[PBEsol] BiSnLa (space group Cmcm): average volume per atom = 30 A^3/atom
[r2SCAN] Y8CN3 (space group R-3m): average volume per atom = 22 A^3/atom
[r2SCAN] thortveitite (scandium disilicate): average volume per atom = 12 A^3/atom; vs lab value: volume = 11.47 Å³/atom (diffraction)
[r2SCAN] Al3FeTm2 (space group P63/mmc): average volume per atom = 19 A^3/atom
[r2SCAN] GaPtZr (space group P-62c): average volume per atom = 18 A^3/atom
[r2SCAN] CoFeB2 (space group Pmc21): average volume per atom = 8 A^3/atom
[r2SCAN] Ca6Sn2O (space group Fm-3m): average volume per atom = 26 A^3/atom
[r2SCAN] rhodium silicide (RhSi) (space group P21/c): average volume per atom = 13 A^3/atom; vs lab value: volume = 13.04 Å³/atom (diffraction)